vdW-DF3-opt1 predicts that TaTe4 [P4/mcc] (+1.6% uniaxial strain along [001]) has a V/N of 29.4 Å³ per atom. In experiments on unstrained TaTe4 (P4cc), the volume is 28.89 Å³/atom (diffraction).

SevenNet-l3i5+D3(BJ) (machine-learned potential) gives Ga4SnBi2Se [I-42m, #121] a V/N of 29.6 Å³ per atom.

HISS predicts that ScNi3B2 [P6/mmm, #191] has a V/N of 10.2 Å³ per atom.

DFT-r2SCAN gives Ca3SnF2 [Cmcm, #63] a V/N of 22.9 Å³ per atom.

DFT-PBEsol predicts that Ti2Pt2Ni2InAl [P-4m2, #115] ([001] axis strained uniaxially by +1%) has a V/N of 14.5 Å³ per atom.

PET-OMat-S (machine-learned potential) predicts that AgScO2 [R-3m, #166] has a V/N of 16.7 Å³ per atom.

OFR2 gives half-Heusler TiPtGe (at 15 gigapascals) a V/N of 16.1 Å³ per atom.

AM05 gives AgZnGe [F-43m, #216] a V/N of 18.5 Å³ per atom.

vdW-DF-C09 gives hexagonal molybdenum phosphide a V/N of 14.4 Å³ per atom. As measured, MoP (P-6m2) has a volume of 14.35 Å³/atom (diffraction).

DFT (LDA) predicts that Zr6PtAg [Pm-3, #200] has a V/N of 19.6 Å³ per atom.

DFT (LDA) predicts that Ir2Ru [Immm, #71] has a V/N of 13.5 Å³ per atom.

r2SCAN+SOC gives Nb3Cu2 [I4/mmm] a V/N of 15.6 Å³ per atom.

r2SCAN+rVV10 predicts that KNa2Cu3P2 [R-3m] has a V/N of 19.1 Å³ per atom.

SOGGA predicts that Fe2Al [I4/mcm, #140] has a V/N of 12.3 Å³ per atom.

r2SCAN+D3(BJ)-ATM predicts that calcium metatantalate [C2/m, #12] has a V/N of 13.6 Å³ per atom. Experiment gives CaTa2O6 (Pnma) a volume of 12.41 Å³/atom (diffraction).

DFT-r2SCAN gives MoPd3 [I4/mmm, #139] a V/N of 14.8 Å³ per atom.

DFT-r2SCAN gives CsRb3K2As2 [P3m1, #156] (at 2 gigapascals) a V/N of 37.0 Å³ per atom.

rev-vdW-DF2 predicts that Ta2Mo2S7Se [P3m1, #156] has a V/N of 18.8 Å³ per atom.

rigid-ion Morse (force field) gives BaSr2NiO4 [C2/c, #15] a V/N of 17.0 Å³ per atom.

BLYP predicts that RhAg4 [I4/m] (-2.4% uniaxial strain along [001]) has a V/N of 18.2 Å³ per atom.

BKS (force field) predicts that coesite (silica) [C2/c, #15] (+2.4% biaxial strain parallel to (100)) has a V/N of 11.9 Å³ per atom. In the lab, unstrained SiO2 (C2/c) shows a volume of 11.45 Å³/atom (diffraction).

PET-MAD-S 1.6+D3(BJ) (machine-learned potential) predicts that Be2PAt [I-42d, #122] has a V/N of 20.2 Å³ per atom.

AM05+SOC predicts that MgZn2Ir [Fm-3m, #225] has a V/N of 14.3 Å³ per atom.

DFT-HSE06 gives Ir4NiAu [P4/mmm, #123] a V/N of 14.0 Å³ per atom.

optB86b-vdW predicts that TaZnAl2 [I-4m2, #119] has a V/N of 15.6 Å³ per atom.

DFT-r2SCAN gives Fr4BiAsP4 [Fmm2, #42] a V/N of 41.8 Å³ per atom.

HISS gives ditantalum silicide [P-3m1, #164] a V/N of 17.4 Å³ per atom.

DFT-r2SCAN predicts that AgZn2InO4 [I-42m] (-1% uniaxial strain along [110]) has a V/N of 13.7 Å³ per atom.

AM05 predicts that LaIr2SiAs [I4mm, #107] has a V/N of 17.5 Å³ per atom.

BEEF-vdW gives Ga2AlAs3 [I-4m2, #119] (at 1.5 gigapascals) a V/N of 23.4 Å³ per atom.

DFT (LDA) gives CrRh3 [Pm-3m] a V/N of 12.8 Å³ per atom.

GFN1-xTB (tight binding) predicts that Ge3Si5 [P-4m2, #115] has a V/N of 22.8 Å³ per atom.